First-principles data

With DFT-HSE06, we obtain for Al₃Ca₃N₅ (P1̄) an average volume per atom of 13.2 Å^3/atom.
With r²SCAN+rVV10, we obtain for tetragonal LaVO4 (I41/amd) an average volume per atom of 15.1 Å^3/atom. In the lab, LaVO4 (P21/c) shows a volume of 13.90 Å³/atom (293 K, diffraction).
With DFT-r2SCAN, we obtain for SnHg₂SiP₄ (I4̄) an average volume per atom of 23.2 Å^3/atom.
Calculations on quartz-type gallium orthoarsenate with DFT-r2SCAN yield an average volume per atom of 13.8 Å^3/atom. In experiments on it, the volume is 13.63 Å³/atom (293 K, diffraction).
Calculations on Hg₁₃La₃ (Amm2) with DFT-PBEsol yield an average volume per atom of 24.7 Å^3/atom.
With DFT-r2SCAN, we obtain for ZnMg₃Se₄ (Pmn2₁) an average volume per atom of 25.4 Å^3/atom.
Calculations on OsKSi (P4/nmm) with optB86b-vdW yield an average volume per atom of 22.9 Å^3/atom.
With DFT-r2SCAN, we obtain for Pd32Ga3Te9 (R3) an average volume per atom of 16.5 Å^3/atom.
Calculations on Pt₃Cs₂Se₄ (Fmmm) with r²SCAN+rVV10 yield an average volume per atom of 28.5 Å^3/atom.
With DFT-r2SCAN, we obtain for Mn₇C₃ (Pnma) an average volume per atom of 10.2 Å^3/atom. In experiments on it, the volume is 9.47 Å³/atom (diffraction).
With r²SCAN+rVV10, we obtain for La3As2O (Pnma) an average volume per atom of 25.8 Å^3/atom.
With DFT-r2SCAN, we obtain for ZnPt₂Ti₃ (Pmma) an average volume per atom of 15.4 Å^3/atom.